GaScO3 (R32); SevenNet-0 (machine-learned potential); lowest q = 0 optical phonon frequency ν_opt (minus sign if imaginary): 159.1 cm^-1
cubic CsHgCl3 (Pm-3m); PBE+D3(BJ); lowest q = 0 optical phonon frequency ν_opt (minus sign if imaginary): 36.28 cm^-1
Li2BiNbO6 (R-3); GGA-PBEsol; lowest q = 0 optical phonon frequency ν_opt (minus sign if imaginary): 127.3 cm^-1
GaAl2As3 (I-4m2), +1% equibiaxial strain in (001); GGA-PBE; lowest q = 0 optical phonon frequency ν_opt (minus sign if imaginary): 80.43 cm^-1
Cs3NbO8 (I-42m); GGA-PBEsol; lowest q = 0 optical phonon frequency ν_opt (minus sign if imaginary): 35.25 cm^-1; average ε_∞: 3.038; mean long-wavelength refractive index: 1.743; birefringence (n_e − n_o): -0.001
InGaPSb (P3m1), external pressure of 6 GPa; PBE+D3(BJ); lowest q = 0 optical phonon frequency ν_opt (minus sign if imaginary): 33.11 cm^-1
InGaS2, sheet, +2% biaxial strain in its plane; GGA-PBE; lowest q = 0 optical phonon frequency ν_opt (minus sign if imaginary): 53.89 cm^-1
MgAg2 (Cmcm), external pressure of 8 GPa; MACE-MPA-0 (machine-learned potential); lowest q = 0 optical phonon frequency ν_opt (minus sign if imaginary): 54.39 cm^-1
cubic SrTiO3 (Pm-3m), -0.5% uniaxial strain along [001]; GGA-PBEsol; lowest q = 0 optical phonon frequency ν_opt (minus sign if imaginary): -76.78 cm^-1; average ε_∞: 6.352; vs experiment: unstrained SrTiO3 (perovskite, Pm-3m): electronic permittivity 5.2
Al3GaSb2As2 (Pmm2); GGA-PBEsol; lowest q = 0 optical phonon frequency ν_opt (minus sign if imaginary): 51.67 cm^-1
K4SrSe2I2 (P4/mmm); GGA-PBEsol; lowest q = 0 optical phonon frequency ν_opt (minus sign if imaginary): -63.18 cm^-1
GeO2 (I4_1/amd); GGA-PBEsol; lowest q = 0 optical phonon frequency ν_opt (minus sign if imaginary): 192.3 cm^-1; average ε_∞: 4.038; mean long-wavelength refractive index: 2.010; birefringence (n_e − n_o): 0.015; vs experiment: GeO2 (P42/mnm): electronic permittivity 4.4 (along c); GeO2 (amorphous): refractive index 1.616 (at 589 nm); GeO2 (hexagonal, P3121): size of the birefringence 0.04
Ti7V (P-6m2); GFN1-xTB (tight binding); lowest q = 0 optical phonon frequency ν_opt (minus sign if imaginary): 54.80 cm^-1
Al2AsSb (P3m1); PBE+D3(BJ); lowest q = 0 optical phonon frequency ν_opt (minus sign if imaginary): 53.92 cm^-1
AgAuTe (Cmcm); SevenNet-0 (machine-learned potential); lowest q = 0 optical phonon frequency ν_opt (minus sign if imaginary): 12.01 cm^-1
HfVN2 (P-6m2); PET-MAD-S 1.6 (machine-learned potential); lowest q = 0 optical phonon frequency ν_opt (minus sign if imaginary): 192.1 cm^-1